{"compound": "NaAgCl₂", "space_group": "P3̄m1", "system": "-1.5% biaxial strain in the (0001) plane", "method": "GGA-PBE", "effective mass of electrons [m_0]": 0.40}
{"compound": "cubic perovskite PbTiO₃", "system": "started as Pm-3m", "measured": "PbTiO3 (tetragonal, P4mm): formation enthalpy = -1145.2 kJ/mol (298 K)", "method": "GGA-PBEsol", "formation energy per atom [eV/atom]": -2.40}
{"compound": "NaLiTa₂O₆", "space_group": "R3", "method": "GGA-PBE", "remark": "without LO-TO splitting", "ω_max(Γ) [cm⁻¹]": 905}
{"compound": "NaTiNBr", "space_group": "R3m", "system": "+1% biaxial strain in the (11-20) plane", "method": "GGA-PBEsol", "calculated band gap [eV]": 0.00}
{"compound": "Au₄Ag₅Sn₃", "space_group": "P3m1", "method": "MACE-MPA-0 (machine-learned potential)", "elastic tensor component C11 [GPa]": 77.84, "elastic tensor component C12 [GPa]": 63.16, "elastic tensor component C13 [GPa]": 52.89, "elastic tensor component C33 [GPa]": 110.0, "elastic tensor component C44 [GPa]": 3.37}
{"compound": "wurtzite InSb", "space_group": "P6₃mc", "system": "+1.5% uniaxial strain along [1-100]", "measured": "unstrained InSb (F-43m): highest zone-centre phonon = 179.5 cm⁻¹ (300 K, THz-TDS and far-FTIR reflectivity)", "method": "DFT-LDA", "remark": "doubtful: differences from other cells or methods may come from unequal k-meshes, smearings or other settings; without LO-TO splitting", "ω_max(Γ) [cm⁻¹]": 185}
{"compound": "FePtPdNi", "space_group": "Pmmm", "system": "+1.5% biaxial strain in the (010) plane, other dimensions held", "method": "GGA-PBEsol", "remark": "doubtful", "E_strained − E_unstrained [meV/atom]": 8.311}
{"compound": "ordered Mg₀.₅Zn₀.₅O", "space_group": "Cm", "system": "+1% uniaxial strain along [100]", "method": "GGA-PBE", "average volume per atom [Å³ per atom]": 12.3}
{"compound": "15R-SiC", "space_group": "R3m", "measured": "SiC (P3m1): volume = 10.33 Å³/atom (diffraction)", "method": "r2SCAN+D3(BJ)", "average volume per atom [Å³ per atom]": 10.2}
{"compound": "YInF₆", "space_group": "P4/mmm", "method": "DFT-LDA", "lowest optical phonon frequency at Γ (imaginary shown as negative) [cm⁻¹]": 25.60}
{"compound": "WSb", "space_group": "P6₃/mmc", "method": "GGA-PBEsol", "remark": "doubtful", "average volume per atom [Å³ per atom]": 21.1}
{"compound": "AgInS₂", "space_group": "P3m1", "method": "GGA-PBEsol", "N(E) within ~0.2 eV of EF [states/eV per atom]": 0.177, "energy per atom referenced to the I4̄2d structure [meV/atom]": 93.68}
{"compound": "Sb₂AlP₂As", "space_group": "P3m1", "system": "on the lattice of In2AlP2As", "method": "GGA-PBEsol", "mean nearest-neighbour distance [Å]": 2.590, "mean Sb-site bond distance (CN = 4) [Å]": 2.726}
{"compound": "Li2BiNbO6", "space_group": "R-3", "method": "MACE-MPA-0 (machine-learned potential)", "remark": "without LO-TO splitting", "ω_max(Γ) [cm⁻¹]": 711}
{"compound": "double hexagonal close-packed Mg", "system": "started as P63/mmc", "measured": "Mg (hcp, P63/mmc): bulk modulus = 35.4 GPa (polycrystal)", "method": "GGA-PBEsol", "bulk modulus K [GPa]": 37}
{"compound": "Cr₃NiO₆", "space_group": "R3", "method": "CHGNet 0.3.0 (machine-learned potential)", "remark": "not the ground state", "bulk modulus K [GPa]": 137}
{"compound": "ordered Sc₀.₇₅In₀.₂₅N", "space_group": "R3̄m", "system": "+0.75% uniaxial strain along [1-100]", "method": "GGA-PBE", "average volume per atom [Å³ per atom]": 11.9}
{"compound": "NiBi₂", "space_group": "C2/m", "system": "-1.6% biaxial strain in the (001) plane", "method": "GGA-PBE", "cell parameter a [Å]": 12.86, "lattice constant b [Å]": 4.039, "unit cell dimension c [Å]": 5.630, "volumetric mass density [g cm⁻³]": 11.01, "mean nearest-neighbour distance [Å]": 2.694, "shortest Ni–neighbor distance in the first coordination shell [Å]": 2.613}
{"compound": "Sr₂RuNbO₆", "space_group": "I4/m", "method": "GGA-PBEsol", "calculated band gap [eV]": 0.00}
{"compound": "LiCa₃MgB₃N₆", "space_group": "R3̄m", "system": "+3.6% biaxial strain in the (0001) plane", "method": "HSE06 hybrid DFT", "calculated minimum direct energy gap [eV]": 3.593}
{"compound": "CrCo2Ge", "space_group": "Fm-3m", "system": "at 8 GPa", "method": "DFT-LDA", "net magnetization [μB/atom]": 0.99}
{"compound": "Sn2GeSi5", "space_group": "Cm", "method": "GFN1-xTB (tight binding)", "polycrystalline shear modulus in the Voigt-Reuss-Hill approximation [GPa]": 30.50, "polycrystalline Young's modulus (Hill) [GPa]": 80.00, "polycrystalline Poisson's ratio ν (Hill average)": 0.311, "empirically predicted hardness HV [GPa]": 4.606, "polycrystalline longitudinal sound velocity [km/s]": 5.379, "vt (polycrystal) [km/s]": 2.815}
{"compound": "Pb₃MgS₄", "space_group": "R3̄m", "method": "GGA-PBEsol", "average volume per atom [Å³ per atom]": 23.6}
{"compound": "GaS", "system": "2D slab", "method": "HSE06@PBE", "calculated minimum direct energy gap [eV]": 3.644}